Calculated properties

Task: estimate the DFT (r2SCAN) result for RbRuO3 (space group Fd-3m, cubic).
Answer: density 5.47 g/cm³, energy above competing phases 70 meV/atom and cohesive energy 4.43 eV/atom

Q: What does DFT (PBE) give for ZrZn (space group Pm-3m)?
A: The net moment is 0.00 μB/atom.

Q: What does hybrid DFT (HSE06) give for Cs2Hg2CdTe4 (space group Ibam, orthorhombic)?
A: The calculated least direct gap is 2.19 eV.

Experimentally, BaCN2 (orthorhombic, Pn21a or Pnma) has a density of 3.11 g/cm³ (single crystal, X-ray density, X-ray diffraction).
Task: estimate the DFT (r2SCAN) result for BaCN2 (space group I4/mcm, tetragonal).
Answer: density 4.51 g/cm³, energy above competing phases -444 meV/atom and cohesive energy 5.75 eV/atom

Q: What does DFT (r2SCAN) give for Mn3SiC (space group R-3m, rhombohedral)?
A: The net moment is 0.00 μB/atom.

Q: What does DFT (r2SCAN) give for NiMnVO5 (space group C2/c, monoclinic)?
A: The calculated band gap is 0.61 eV.

Q: What does hybrid DFT (HSE06) give for antiperovskite Ca3PN (space group Pnma, orthorhombic)?
A: The calculated least direct gap is 2.10 eV.

Task: estimate the DFT (r2SCAN) result for VMnNi2Sb2 (space group I-42d).
Answer: net moment 1.00 μB/atom

Task: estimate the DFT (PBE) result for SrBe2Si2 (space group I4/mmm).
Answer: net moment 0.00 μB/atom

Task: estimate the DFT (r2SCAN) result for Fe6NiZnC (space group I-4m2, tetragonal).
Answer: density 7.71 g/cm³, energy above competing phases 158 meV/atom, cohesive energy 4.54 eV/atom and states at Fermi level 0.88 per eV per atom

Measurements on CuInS2 (I-42d) find a volume of 21.22 Å³/atom (diffraction).
Q: What does DFT (PBE) give for chalcopyrite CuInS2?
A: The volume is 21.8 Å³/atom.

Q: What does DFT (r2SCAN) give for RbInSn2 (space group P2_12_12_1, orthorhombic)?
A: The volume is 33.4 Å³/atom.